Simulation summary

With PET-MAD-S 1.6 (machine-learned potential), we obtain for Rb3Cl2Br (No. 187) a lowest zone-center optical phonon frequency (negative if imaginary) of 39.40 cm⁻¹. With MACE-MPA-0 (machine-learned potential), we obtain for TiCuAl2 (No. 123) a formation energy from the elements of -0.4 eV atom⁻¹. Calculations on MgAl2CSi (No. 156) (pressurized to 3 GPa) with WC yield a N(E) within ~0.2 eV of E_F of 0.167 states/eV per atom. Calculations on PtLiAu2 (No. 10) with DFT-PBEsol yield a volumetric mass density of 15.93 g/cm^3, an average nearest-neighbour interatomic distance of 2.728 Å, a cell length a of 4.901 Å, a length of lattice vector b of 2.788 Å, a length of lattice vector c of 13.64 Å and a conventional unit cell angle β of 91.63 degrees. Calculations on Ta2NbV3N6 (No. 174) (+3% biaxial strain parallel to (0001)) with DFT-PBEsol yield a strain energy of 37.45 meV per atom and a mean in-plane stress (negative in compression) of 18.84 GPa. With SevenNet-l3i5 (machine-learned potential), we obtain for Ga3As2Sb (No. 156) (using the In3As2Sb cell parameters) an elastic stiffness c44 of 20.24 GPa, a VRH Poisson's ratio of 0.085, a polycrystalline longitudinal sound velocity of 3.374 km s⁻¹, a transverse elastic wave velocity in the polycrystal of 2.272 km s⁻¹ and a Θ_D (elastic) of 232.7 K. With DFT-PBE, we obtain for WVS4 (Cmmm) a volumetric mass density of 5.539 g/cm^3, an average nearest-neighbour interatomic distance of 2.352 Å, a cell length a of 8.134 Å, a length of lattice vector b of 8.273 Å, a length of lattice vector c of 3.234 Å and an average distance from the S site to its 3 nearest neighbors of 2.366 Å. Calculations on Ag2CuSn (No. 11) (uniaxially strained by +1% along [001]) with PET-OMat-S (machine-learned potential) yield an average volume per atom of 18 Å³ per atom. Calculations on BaPbO3 (No. 221) (using the BaMoO3 cell parameters) with hybrid DFT (HSE06) yield a calculated lowest direct bandgap of 2.475 eV. Calculations on AlGa4P3As2 (No. 160) with GFN1-xTB (tight binding) yield a lowest zone-center optical phonon frequency (negative if imaginary) of 40.42 cm⁻¹. With LDA (VWN), we obtain for Ta4NbC5 (No. 166) (uniaxially strained by -2% along [0001]) a N(E) within ~0.2 eV of E_F of 0.358 states/eV per atom. With DFT-PBE, we obtain for TiTaO4 (No. 31) an average volume per atom of 11 Å³ per atom. Calculations on SnGe2Si3N8 (No. 12) (uniaxially strained by +2.4% along [100]) with DFT-PBEsol (remark: doubtful) yield a mean electronic dielectric constant ε_∞ of 6.378. In experiments on GeSe (Pnma), the volume is 22.57 Å³/atom (diffraction). Calculations on cubic GeSe with DFT-PBEsol yield an average volume per atom of 22 Å³ per atom. Calculations on Sr2RuO2S2 (No. 44) (uniaxially strained by +0.5% along [001]) with DFT-PBE yield a longest O bond length in the first coordination shell of 2.010 Å and a ⟨ε_⊥⟩ of -0.111 %. Calculations on GeSiO4 (Cmmm) (+1% uniaxial strain along [010]) with hybrid DFT (HSE06) yield a calculated E_g of 4.6 eV.